First-principles data

According to r²SCAN, LuMn6Sn4Ge2 in P6/mmm has a ΔEf of -0.22 eV per atom. According to HSE06+D3, SnS2 in P2_1/c has a ΔEf of -0.37 eV per atom. Experimentally, SnS2 (P-3m1) has a formation enthalpy of -40 kcal/mol (298 K). According to r2SCAN+rVV10, Rb2O2 in Immm has a ΔEf of -1.18 eV per atom. In experiments on it, the formation enthalpy is -472 kJ/mol (298 K). According to r2SCAN+rVV10, Ni2Sb3Te in Pm has a ΔEf of -0.22 eV per atom. At the HSE level, YGaTeO6 in P-31c shows a ΔEf of -2.11 eV per atom. According to r²SCAN, GdTa4O12 in Pm has a ΔEf of -3.06 eV per atom. At the r2SCAN+rVV10 level, MnFeAl in P6_3/mmc shows a ΔEf of -0.16 eV per atom. At the r²SCAN level, YMg2 Laves phase shows a ΔEf of -0.11 eV per atom. In the lab, it shows a formation enthalpy of -42.61 kJ/mol, or -0.1472 eV/atom (calorimetry).